{"compound": "trigonal YbMn₂Sb₂", "space_group": "#164", "experiment": "a = 4.526, c = 7.445 Å (X-ray diffraction)", "method": "GGA-PBEsol", "lattice constant a [Å]": 4.338, "density [g/cm³]": 7.534, "mean distance to the nearest neighbour [Å]": 2.693}
{"compound": "rhombohedral FeRh₂In", "space_group": "#166", "method": "r²SCAN", "remark": "not the ground state", "lattice constant a [Å]": 4.384, "lattice constant c [Å]": 10.77, "density [g/cm³]": 10.46, "mean distance to the nearest neighbour [Å]": 2.682, "shortest distance from In to its first shell of neighbours [Å]": 2.682, "longest distance from In to its first shell of neighbours [Å]": 2.689}
{"compound": "monoclinic Si₃C₂", "space_group": "#8", "system": "+1.6% equibiaxial strain in (001)", "method": "r²SCAN", "lattice constant a [Å]": 18.26, "lattice constant b [Å]": 2.986, "lattice constant c [Å]": 4.616, "density [g/cm³]": 2.957, "mean distance to the nearest neighbour [Å]": 1.867, "shortest distance from Si to its first shell of neighbours [Å]": 1.848}
{"compound": "orthorhombic Ga₃AlP₂As₂", "space_group": "#38", "method": "r²SCAN", "lattice constant a [Å]": 3.936, "lattice constant b [Å]": 7.866, "lattice constant c [Å]": 11.12, "density [g/cm³]": 4.320, "mean distance to the nearest neighbour [Å]": 2.395}
{"compound": "monoclinic Mg₆Hf₂ZrIn₃", "space_group": "#12", "system": "external pressure of 4 GPa", "method": "r²SCAN", "lattice constant a [Å]": 10.70, "lattice constant b [Å]": 6.035, "lattice constant c [Å]": 7.477, "density [g/cm³]": 6.459, "mean distance to the nearest neighbour [Å]": 3.015, "shortest distance from Hf to its first shell of neighbours [Å]": 3.013}
{"compound": "tetragonal BSi₂P", "space_group": "#122", "system": "external pressure of 4 GPa", "method": "HSE06", "lattice constant a [Å]": 4.909, "lattice constant c [Å]": 9.749, "density [g/cm³]": 2.769, "mean distance to the nearest neighbour [Å]": 2.060, "shortest distance from B to its first shell of neighbours [Å]": 1.990, "longest distance from B to its first shell of neighbours [Å]": 1.990}
{"compound": "hexagonal VCu₂", "space_group": "#191", "method": "r²SCAN", "lattice constant a [Å]": 4.149, "lattice constant c [Å]": 2.400, "density [g/cm³]": 8.262, "mean distance to the nearest neighbour [Å]": 2.397}
{"compound": "ScBiS2", "space_group": "P1", "method": "GGA-PBEsol", "lattice constant a [Å]": 3.855, "lattice constant b [Å]": 6.310, "lattice constant c [Å]": 8.087, "density [g/cm³]": 5.417, "mean distance to the nearest neighbour [Å]": 2.572}